Simulation summary

## Sn3Mg6Sr2 (10-10) (#189), 14.9 Å film
vdW-DF2 results
remark: doubtful: it includes the strain energy of another functional's geometry
surface energy: 0.57 J/m²

## AlMg4Ca5 (110) (#123), 8.2 Å film
r2SCAN results
mean distance to the nearest neighbour: 3.317 Å
distance between the film's outermost nuclei: 5.611 Å
shortest distance between two atoms: 3.203 Å

## ordered CsO4I0.5Br0.5 (#119)
revTPSS results
remark: doubtful: it includes the strain energy of another functional's geometry
energy of mixing from CsO4Br and CsO4I in the I41/amd structure: 1.013 meV/atom

## GdO2 (#12)
PBEsol results
magnetic moment: 2.33 μB per atom

## Ti4Ga5Sn (P4/m), Hg substituting for Ga (next to 5 Ga, 1 Sn and 6 Ti), 1 in 15
AM05 results
remark: doubtful: it includes the strain energy of another functional's geometry
substitution energy: 0.89 eV

## Cu2GeS2Se (Imm2), Sb substituting for Ge, 1 in 5
WC results
density of states within about 0.4 eV of the Fermi level: 0.231 states/eV per atom

## Cu2YLaS2Te2 (#7)
optB88-vdW results
remark: doubtful: it includes the strain energy of another functional's geometry
energy of mixing from YCuSTe and LaCuSTe in the P21/c structure: 7.960 meV/atom

## PdPtNi4B2 (Amm2)
r²SCAN+rVV10 results
formation energy: -0.23 eV per atom

## In3Al2AsSb4 (I-4m2), (100) surface, 4.5 Å film
r2SCAN results
ionization energy: 4.92 eV

## Ti2Pt9In (P4/mmm)
HSE12s results
density of states within about 0.4 eV of the Fermi level: 0.320 states/eV per atom

## Ni2AuInSb (P3m1), neutral Ni interstitial, 45-atom cell, from the pure elements
BLYP results
remark: doubtful: it includes the strain energy of another functional's geometry
formation energy: 0.77 eV

## LiPF6 (Fm-3m), (110) surface, 12.9 Å film
HSE06 results
ionization energy: 10.93 eV

## Ti3La4O12 (#148)
HSE06 results
computed widest gap near the Fermi level: 4.644 eV
computed gap between filled and empty levels: 4.644 eV
lab value: optical gap = 3.9 eV (at an unstated temperature, from a diffuse-reflectance Tauc plot, on a powder)

## PbSrK2Ge2O7 (#143)
HSE06 results
remark: doubtful: the cell and its end members may not have kept one structure
energy of mixing from K2Pb2Ge2O7 and K2Sr2Ge2O7 in the P-3 structure: 2.910 meV/atom

## Mo3HfSe2Te6 (#156)
rVV10 results
density of states within about 0.4 eV of the Fermi level: 0.298 states/eV per atom

## InZnAu14 (#123), In(i) (q = 0) center, 32-atom cell, from the pure elements
HSE06 results
remark: doubtful: it includes the strain energy of another functional's geometry
formation energy: 2.74 eV

## ZrInAgTe3 (010) (#11), 8.2 Å film
mBEEF results
ionization energy: 5.24 eV

## Sc4YMgSe8 (#160), S(Se) center (next to 1 Mg and 3 Sc), 1 in 16
r2SCAN results
density of states within about 0.4 eV of the Fermi level: 0.529 states/eV per atom

## Si8C5Ge3 (#8), As(Ge) center (site 1 of 3), 1 in 6
HSE06 results
substitution energy: -0.07 eV

## Ga3AlN2PSb (#44)
LDA results
density of states within about 0.4 eV of the Fermi level: 0.157 states/eV per atom

## Rh5Ge7 (I4mm), neutral Ge vacancy (site 3 of 3), 36-atom cell, Ge-rich
PET-OMAD-S (machine-learned potential) results
formation energy: 1.80 eV

## ordered Ta0.5Nb0.5N (#189)
HSE06 results
remark: doubtful: it includes the strain energy of another functional's geometry
formation energy: -1.29 eV per atom

## Sn2Au5Sb2 (#12), Vac(Sn) (q = 0) center, 27-atom cell
PBEsol results
density of states within about 0.4 eV of the Fermi level: 0.381 states/eV per atom

## MoW4Ta2 (#166), Mn(W) center (next to 3 Mo, 4 Ta and 7 W), 1 in 16
HSE06 results
density of states within about 0.4 eV of the Fermi level: 0.313 states/eV per atom

## CuCr2Te4 (I41/amd), Ga substituting for Cu, 1 in 4
PBEsol+DMFT results
largest lasting moment of a d shell in the paramagnet: 3.372 μB
largest instantaneous moment of a d shell: 3.584 μB

## Cd3Hg4ZnTe8 (Pm), neutral Te-on-Hg antisite (site 2 of 4), 32-atom cell, from the pure elements
HSE06 results
remark: doubtful: it includes the strain energy of another functional's geometry
formation energy: 2.00 eV

## Ir2Ti3Ge3 (#189), Ti(Ir) (q = 0) center, 24-atom cell
r²SCAN+SOC results
remark: doubtful: the average over energy may be far from the value at the Fermi level itself, and can even change the other way
density of states within about 0.4 eV of the Fermi level: 0.638 states/eV per atom

## PdRuSi4 (#166), Vac(Ru) (q = 0) center, 24-atom cell
r2SCAN results
mean outward shift of the defect site's first shell of neighbours: -0.182 Å
largest shift of a host atom: 1.422 Å

## Al2CO (I-42d), (110) surface, 9.4 Å film
LAK results
ionization energy: 5.18 eV

## ordered In0.6Al0.4Sb (100) (#119), 4.5 Å film
HSE12s results
electron affinity: 3.68 eV

## Nb3AgO8 (#8), As(O) center (site 7 of 8), 1 in 24
HSE06 results
remark: doubtful: it includes the strain energy of another functional's geometry
substitution energy: 7.01 eV

## ZrCu2Ga (Fm-3m)
r2SCAN results
volume: 14.8 Å³ per atom